Within DFT-LDA, α-Sn [Fd-3m] (at 1.5 GPa) (remark: without LO-TO splitting) is found to have a top zone-centre optical mode of 195 cm^-1. As measured, Sn (alpha-Sn, diamond structure, Fd-3m) has a highest zone-centre phonon of 197 cm⁻¹ (film, Raman spectroscopy).

SiSe2 [C2, monoclinic] (+2% biaxial strain in the (001) plane, other dimensions held) was studied in HSE06@PBE, where its calculated smallest direct gap equals 2.407 eV.

Within DFT (PBEsol), Ta2Se5 [Pmmn] is found to have an E_f of -0.37 eV atom⁻¹.

HgZnTe2 [P3m1, trigonal] (+1.5% biaxial strain in the (0001) plane, other dimensions held) was studied in Stillinger-Weber (force field), where its strain energy per atom equals 4.945 meV atom⁻¹ and its average in-plane stress (tensile positive) equals 1.676 GPa.